With GGA-PBE, we obtain for briartite (Cu<sub>2</sub>FeGeS<sub>4</sub>) (remark: not the ground state) a volume per atom of 18.8 Å³ per atom. In the lab, it shows a volume of 18.63 Å³/atom (diffraction).

Calculations on monoclinic ordered Ga<sub>0.125</sub>Al<sub>0.875</sub>N (Cm) with GGA-PBEsol yield an electron band mass of 0.29 m_e.

Calculations on rhombohedral GeTe (-1.5% (0001) biaxial strain) with GGA-PBEsol yield an E<sub>strain</sub> of 3.982 meV/atom and an average in-plane stress (σ<sub>xx</sub> + σ<sub>yy</sub>)/2 (tensile > 0) of -1.588 GPa.

With GGA-PBEsol, we obtain for orthorhombic NbZrTi<sub>2</sub>Si<sub>4</sub> (Pmmm) (+1.6% [001] uniaxial strain) a volume per atom of 15.4 Å³ per atom.

With GGA-PBE, we obtain for trigonal Fe<sub>4</sub>Ta<sub>2</sub>O<sub>9</sub> (P-3c1) (+0.75% (0001) biaxial strain) a density of states within about 0.4 eV of the Fermi energy of 0.529 states/eV per atom, an electron spin polarization in an energy window around E<sub>F</sub> of -99.90 %, a maximum site-projected spin moment of 3.601 μ_B, an E<sub>strain</sub> of 0.856 meV/atom and an average in-plane stress (σ<sub>xx</sub> + σ<sub>yy</sub>)/2 (tensile > 0) of 1.803 GPa.

With GGA-PBE, we obtain for CuAu-type In<sub>0.5</sub>Ga<sub>0.5</sub>As a unit-cell parameter a of 4.214 Å, a c of 5.996 Å, a ρ<sub>calc</sub> of 5.215 g/cm³ and an average nearest-neighbor distance ⟨d<sub>NN</sub>⟩ of 2.554 Å.

With GGA-PBEsol, we obtain for orthorhombic ordered InP<sub>0.25</sub>As<sub>0.75</sub> (Pmm2) a volume per atom of 27.5 Å³ per atom.

With r²SCAN, we obtain for Cs4Fe2S5 (Cm) (remark: not the ground state; doubtful: it includes the strain energy of another functional's geometry) an E<sub>f</sub> of -0.95 eV/atom.

With MACE-MPA-0 (machine-learned potential), we obtain for cubic La<sub>3</sub>GaN<sub>4</sub> (Pm-3m) an E<sub>f</sub> of -0.82 eV/atom.

Calculations on tetragonal Zn<sub>3</sub>Sb<sub>2</sub> (P4<sub>2</sub>/nmc) with PET-OMat-S (machine-learned potential) (remark: without LO-TO splitting) yield a highest-frequency Γ mode without LO–TO splitting of 187 cm-1.

With GGA-PBEsol, we obtain for trigonal PbCdSSe (P3m1) (+1% [11-20] uniaxial strain) a hole eff. mass (directional harmonic avg.) of 0.470 m_e, an E<sub>strain</sub> of 0.428 meV/atom and a uniaxial stress (tension positive) of 0.540 GPa.

Calculations on Sc3Co6Ga5 (Pmmn) with GGA-PBE yield a total magnetic moment per atom of 0.02 μB per atom.

With PW91, we obtain for β-Ge<sub>3</sub>N<sub>4</sub> (P6<sub>3</sub>/m) (+2.4% (0001) biaxial strain) (remark: doubtful) a hole eff. mass (directional harmonic avg.) of 2.677 m_e.

With GGA-PBEsol, we obtain for rhombohedral PtNiSi<sub>4</sub> (R-3m) (at 2.5 GPa) a density of states within about 0.2 eV of the Fermi energy of 0.317 states/eV per atom.

With MACE-MPA-0 (machine-learned potential), we obtain for cubic GaAs (+0.75% (110) biaxial strain) a lowest q = 0 optical phonon frequency ν<sub>opt</sub> (minus sign if imaginary) of 242.8 cm-1.

With revPBE, we obtain for tetragonal Pb<sub>3</sub>Ti<sub>2</sub>SnO<sub>9</sub> (P4/mmm) (remark: doubtful) a hole eff. mass (directional harmonic avg.) of 0.525 m_e.

With GGA-PBEsol, we obtain for trigonal ordered Mg<sub>0.5</sub>Zn<sub>0.5</sub>O (P3m1) (+3% (0001) biaxial strain) an E<sub>strain</sub> of 11.18 meV/atom and an average in-plane stress (σ<sub>xx</sub> + σ<sub>yy</sub>)/2 (tensile > 0) of 4.554 GPa.

Calculations on rhombohedral ordered In<sub>0.75</sub>Sc<sub>0.25</sub>N (R3m) with RPBE yield a volume per atom of 16.3 Å³ per atom.

With GGA-PBEsol, we obtain for rocksalt LiI a volume per atom of 25.7 Å³ per atom. Measurements on it find a volume of 27.00 Å³/atom (diffraction).

With GGA-PBEsol, we obtain for PbCdS2 (P3m1) a volume per atom of 29.6 Å³ per atom.

With mBJ, we obtain for orthorhombic Ga<sub>3</sub>PAs<sub>2</sub> (Cmc2<sub>1</sub>) a hole eff. mass (directional harmonic avg.) of 0.264 m_e.

Calculations on Si3N2P2 (Pm) with MACE-MPA-0 (machine-learned potential) (remark: without LO-TO splitting) yield a highest-frequency Γ mode without LO–TO splitting of 577 cm-1.

Calculations on KSbO3 (Pm-3m) (at 2 GPa) with LAK yield a D(E<sub>F</sub>) of 0.015 states/eV per atom.

Calculations on tetragonal W<sub>2</sub>MoO<sub>9</sub> (P4/mmm) with GGA-PBEsol yield a unit-cell parameter a of 3.803 Å, a c of 11.41 Å, a ρ<sub>calc</sub> of 6.117 g/cm³ and an average nearest-neighbor distance ⟨d<sub>NN</sub>⟩ of 1.900 Å.